Calculated properties

DFT-r2SCAN gives stannite Cu2HgSiTe4 a volume of 28.0 A^3/atom.
MACE-MPA-0 (machine-learned potential) gives Zr2Hf2CoIrSi4 (space group C222) a volume of 16.7 A^3/atom.
optB88-vdW gives Mg2In (space group I4/mmm) a volume of 24.2 A^3/atom.
DFT-HSE06 predicts that Li3Ru (space group P63/mmc) (remark: doubtful) has a volume of 14.0 A^3/atom.
DFT-PBEsol predicts that W8Hg (space group I4/mmm) has a volume of 16.1 A^3/atom.
DFT-PBEsol gives MgO2 (space group Pa-3) (under biaxial strain of -1% in the (001) plane) a volume of 9.3 A^3/atom.
PBEsol+U gives HfSiO4 (space group P63mc) a volume of 23.0 A^3/atom. Measurements on HfSiO4 (I41/amd) find a volume of 10.73 Å³/atom (diffraction).
DFT-HSE06 gives Mg3In (space group P63/mmc) a volume of 22.5 A^3/atom.
rVV10 gives ordered GeSSe0.5Te0.5 (space group P3m1) a volume of 23.4 A^3/atom.
DFT-r2SCAN predicts that CuPbAsO4 (space group P-1) has a volume of 15.3 A^3/atom.
HISS predicts that Ba3Cu2O5 (space group Immm) has a volume of 16.0 A^3/atom.
rMS-RPBEl predicts that Rb2YbCl4 (space group I4/mmm) has a volume of 36.0 A^3/atom.
DFT-HSE06 gives antiperovskite La3AlC a volume of 28.5 A^3/atom.
DFT-PBEsol gives Sn2Si2CGe3 (space group Amm2) (at 4 GPa) a volume of 20.3 A^3/atom.
DFT (LDA) gives defect chalcopyrite CdAl2Te4 a volume of 30.8 A^3/atom.
DFT-PBEsol predicts that MnCo2Sn3 (space group Cmmm) (under biaxial strain of +2% in the (100) plane) has a volume of 17.5 A^3/atom.
rigid-ion Morse (force field) gives Mg2SiO4 (space group Cmc21) (under biaxial strain of +2.4% in the (001) plane) a volume of 9.4 A^3/atom. In the lab, unstrained Mg2SiO4 (Pnma) shows a volume of 10.34 Å³/atom (diffraction).
DFT-HSE06 gives Y2Au3Si (space group R-3m) a volume of 19.9 A^3/atom.
r2SCAN+SOC predicts that Na2PbSnCl6 (space group R3) has a volume of 28.9 A^3/atom.
PET-OMAD-S (machine-learned potential) predicts that K2LuTlI6 (space group R3) has a volume of 44.4 A^3/atom.
DFT-r2SCAN predicts that ZrTaC2 (space group P-3m1) has a volume of 12.0 A^3/atom.
rVV10 predicts that ordered GeS0.5Te0.5 (space group R3m) (at p = 6 GPa) has a volume of 22.5 A^3/atom.
DFT-PBEsol predicts that ordered ZrGe0.5Si0.5O4 (space group C2/m) has a volume of 10.7 A^3/atom.
vdW-DF-C09 gives LiTaN2 (space group I-42d) a volume of 13.0 A^3/atom.
rev-vdW-DF2 gives orthorhombic SiS2 a volume of 24.3 A^3/atom. In experiments on it, the volume is 24.65 Å³/atom (diffraction).
DFT-PBEsol gives BaAg2SeTe (space group P3m1) a volume of 27.5 A^3/atom.
DFT-HSE06 gives HfVSi2C4 (space group P3m1) a volume of 11.9 A^3/atom.
r2SCAN+D3(BJ)-ATM predicts that ordered Mg0.25Zn0.75S0.25Te0.75 (space group R3m) has a volume of 26.8 A^3/atom.
r2SCAN+SOC predicts that orthorhombic NiGe (space group Pnma) (-0.8% biaxial strain in the (010) plane) has a volume of 13.2 A^3/atom. Experimentally, unstrained NiGe (Pnma) has a volume of 13.40 Å³/atom (diffraction).
PET-OMAD-S (machine-learned potential) predicts that ZnSnPAs (space group R3m) has a volume of 23.6 A^3/atom.
DFT-PBEsol predicts that Gd3Pd5RhIn3 (space group Imm2) has a volume of 18.9 A^3/atom.
DFT-r2SCAN gives MgAg2Cu (space group I4/mmm) (under biaxial strain of +2.4% in the (110) plane) a volume of 16.4 A^3/atom.